Compound; Space group; Case; Method; Computed band gap [eV]; lab value
monoclinic mercury selenide; C2, No. 5; -; HSE06+D3(BJ); 1.2; HgSe (F-43m): band gap = 0.0 eV (zero-gap material)
LiNi2Si; -; (110) film, about 10 Å thick, with Cu for the outermost Li; DFT (r2SCAN); 0.0; -
orthorhombic MgO2Zn; Pmmn, No. 59; -; hybrid DFT (HSE06); 4.2; MgO2Zn (alloy, P63mc): band gap = 4.5 eV (film)
Ta12Cr; R-3m; (10-11) surface, 13.8 Å film; HSE12; 0.0; -
monoclinic As2O8ScV; C2/m, No. 12; -; GW (G0W0 from r2SCAN); 2.8; -
CdHg4S5; Cm; (010) surface, 4.2 Å film; hybrid DFT (HSE06); 2.2; -
cubic AsCuZn(110) surface; F-43m, No. 216; 4.1-Å-thick slab; hybrid DFT (HSE06); 0.8; -
orthorhombic AgBr4H2Rb; I222, No. 23; -; hybrid DFT (HSE06); 4.2; -
Ta3NbSn2O12; P1; -; PBEsol0+SOC; 3.5; -
monoclinic Fe5Ni7; C2/m, No. 12; -; DFT (r2SCAN); 0.0; -
trigonal As3GaIn3P(11-20) surface; P3m1, No. 156; 8.4-Å-thick slab; DFT-PBEsol; 1.3; -
Fe4NiPt; -; slab cut parallel to the (110) plane, ~8 Å thick, indexed on the ordered crystal's axes, outermost Fe replaced by Cu; hybrid DFT (HSE06); 0.0; -
Pt; -; (111) film, about 9 Å thick, with Ni for the outermost Pt; PBEsol+DMFT; 0.0; -
orthorhombic Mg2S2SeZn(100) surface; Cmc21, No. 36; 11.9-Å-thick slab; DFT (r2SCAN); 3.4; -
rhombohedral CaHSbZn; R-3m, No. 166; -; DFT-PBEsol; 0.4; -
tetragonal Al2MoRu3(110) surface; P4/mmm, No. 123; 4.2-Å-thick slab; HSEsol; 0.0; -